DFT results

PBEsol predicts that Ti2CAl MAX phase has a V/N of 13.6 Å³ per atom. vdW-DF-cx predicts that rock salt VC [Fm-3m, No. 225] has a V/N of 8.9 Å³ per atom. In experiments on VC (Fm-3m), the volume is 9.14 Å³/atom (diffraction). r2SCAN+D3(BJ) gives cubic SnBaO3 [Pm-3m, No. 221] (at 20 GPa) a V/N of 12.7 Å³ per atom. Experimentally, SnBaO3 (Pm-3m) at ambient pressure has a volume of 13.87 Å³/atom (diffraction). GFN1-xTB (tight binding) predicts that InGaN2 [R3m] (+3.6% uniaxial strain along [0001]) has a V/N of 15.2 Å³ per atom. PET-OMat-S (machine-learned potential) predicts that Zn2BeS2Se [P3m1, No. 156] (under biaxial strain of +3% in the (0001) plane) has a V/N of 20.2 Å³ per atom. r2SCAN predicts that D022 Al3Ti [I4/mmm, No. 139] (+2% uniaxial deformation along [110]) has a V/N of 15.9 Å³ per atom. r2SCAN gives NaO3Br [R3m, No. 160] a V/N of 15.7 Å³ per atom. In experiments on NaO3Br (P213), the volume is 15.09 Å³/atom (diffraction). PET-MAD-S 1.6 (machine-learned potential) predicts that gallium antimonide (GaSb) (at 6 GPa) has a V/N of 26.3 Å³ per atom.